Calculated properties

Formula; Space group; Case; Method; Result; measured
antiperovskite Sr3SbN; -; gap: G0W0, wavelength: 193, thickness: 500; r²SCAN with independent particles and G0W0's gap, where absorption reaches 1 per μm; photon energy at which the absorption coefficient reaches 1 μm⁻¹ 1.22 eV; -
rock-salt protactinium monocarbide; -; (1 0 0) face; GGA-PBEsol; work function φ 2.2 eV; -
tetragonal Zr4AuIn3; P4/mmm, No. 123; -; the Boltzmann equation for a metal (on r²SCAN's electron-phonon coupling, with PBEsol's spin-orbit correction); "r2SCAN electron mean free path at 300 K, including any spin-orbit correction 7.0 nm; phonon-limited electrical resistivity at 300 K (r2SCAN, including any spin-orbit correction) 27.00 micro-ohm cm; r2SCAN square-wire resistivity ρ (w = 8 nm, T = 300 K, any SOC correction included) 28.2 micro-ohm cm; Drude relaxation time at 300 K (r2SCAN, with any spin-orbit correction) 11.9 fs; ρ_max/ρ_min over crystal directions 3.49; ρph(300 K) along the most conductive axis 20.57 micro-ohm cm"; -
TiGeO4; Cmmm; -; r2SCAN meta-GGA; maximum directional lattice thermal conductivity at 300 K from the Boltzmann transport equation with r2SCAN 27.50 W m-1 K-1; -
orthorhombic PdAg2S; Cmcm, No. 63; (0 1 0) face; r²SCAN+rVV10; surface formation energy 1.0 J/m²; -
orthorhombic Sr3AlSb3; Cmce, No. 64; -; r²SCAN+rVV10; atomic volume 34 Å³/atom; -
tetragonal AgAl3As2Te2; P-4m2, No. 115; -; r2SCAN meta-GGA; atomic volume 27 Å³/atom; -
La4Te3S; R-3m; -; DFT-LDA; total magnetic moment per atom 0.0 Bohr magnetons per atom; -
cubic Mg2Ge3O8; P4_332, No. 212; treated as non-magnetic; r2SCAN meta-GGA; "crystal density 4.67 g/cm3; E_coh 5.09 eV per atom"; -
orthorhombic PrGaTe2; Cmcm, No. 63; -; r²SCAN+rVV10; "shear modulus 24 GPa; E-modulus 63 GPa"; -
monoclinic PdPtSi2; P2_1/m, No. 11; -; r2SCAN meta-GGA; room-temperature resistivity 18 micro-ohm cm; -
monoclinic Hf3C2O; C2/m, No. 12; (1 0 -1) face; r²SCAN+rVV10; work function φ 2.7 eV; -
Mg2CdSe3; Cmc21; carriers: holes; a model fitted to full electron-phonon transport (PBEsol, on bands fitted to HSE06's, with spin-orbit coupling); maximum p-type power factor (direction-averaged, from a model fitted to full matrix elements) 6.6 μW/(cm K²); -
trigonal BaCu2GeS4; P3_121, No. 152; temperature: 900, bands: hse06, doping: 19; Boltzmann transport with scattering in proportion to the density of states (r²SCAN's bands fitted to HSE06's, with spin-orbit coupling); "Seebeck coefficient at 900 K and an electron concentration of 10¹⁹ cm⁻³ (scattering rate proportional to the DOS) -369 μV K⁻¹; Seebeck coefficient at 900 K and a hole concentration of 10¹⁹ cm⁻³ (scattering rate proportional to the DOS) 412 μV K⁻¹"; -
monoclinic Rb2SiS3; C2/m, No. 12; -; r2SCAN meta-GGA; atomic volume 30 Å³/atom; volume 29.48 Å³/atom (296 K, diffraction)
rhombohedral SnSbSe3; R3m, No. 160; -; r²SCAN+rVV10; "current spin polarization P (majority minus minority) 0.00 %; rms Fermi velocity 4.05 10⁵ m/s; minimum directional plasma frequency 2.97 eV; ρλ 22.1 10⁻¹⁶ Ω m²; best-axis resistivity scaling figure of merit ρ0 × λ 21.3 10⁻¹⁶ Ω m²; (ρλ)_max (worst axis) 23.8 10⁻¹⁶ Ω m²"; -
rhombohedral sodium metathioborate; R-3c, No. 167; -; r2SCAN meta-GGA; compression modulus 22 GPa; -
triclinic BaGa2SiSe6; P1, No. 1; start: r²SCAN; G0W0 from r²SCAN; "lowest direct Eg^QP (G0W0 from r2SCAN) 3.72 eV; difference between the direct and fundamental band gaps (G0W0 from r2SCAN) 0.04 eV"; BaGa2SiSe6 (alloy, R3): band gap 2.88 eV
rhombohedral CdGaSbS; R3m, No. 160; -; r2SCAN meta-GGA; "crystal density 5.14 g/cm3; formation energy with respect to competing phases 13 meV/atom; E_coh 2.86 eV per atom"; -
hexagonal BaAuSb; P6_3/mmc, No. 194; -; GGA-PBEsol; compression modulus 51 GPa; -
Ca4HfO6; R-3c; temperature: 300, mass of: Ca, mass: 87.6; Boltzmann equation in the hybrid HSE06, with Ca's mass set to 87.6; "κC/(κP + κC) at T = 300 K (phonon BTE, HSE06, mass substitution on one element) 33.08 %; relative contribution of four-phonon processes to the scattering of heat-carrying modes at 300 K, from the HSE06 Boltzmann transport equation with the atomic mass of one element modified 14.1 %; MFP above which phonons carry half of the heat at 300 K (HSE06 Boltzmann transport, mass of one element altered) 4.9 nm; κ_lat(300 K) along the a axis from the BTE with HSE06 force constants and mass substitution on one element 1.51 W m-1 K-1; κph,b (300 K, HSE06 BTE, modified mass for one atomic species) 1.51 W m-1 K-1; HSE06 phonon thermal conductivity in the c direction at 300 K from the Boltzmann transport equation with the mass of one atomic species changed 2.62 W m-1 K-1"; -
Y4PtCd; F-43m; -; r2SCAN meta-GGA; "shear modulus 27 GPa; E-modulus 71 GPa"; -
orthorhombic yttrium disilicide; Cmmm, No. 65; (0 6 1) face; r2SCAN meta-GGA; work function φ 4.4 eV; YSi2 (phase not stated): work function 3.26 eV
cubic Th4N; Pm-3m, No. 221; -; r2SCAN meta-GGA; "crystal density 11.89 g/cm3; formation energy with respect to competing phases 28 meV/atom; E_coh 6.37 eV per atom; Fermi-level density of states 0.83 per eV per atom"; -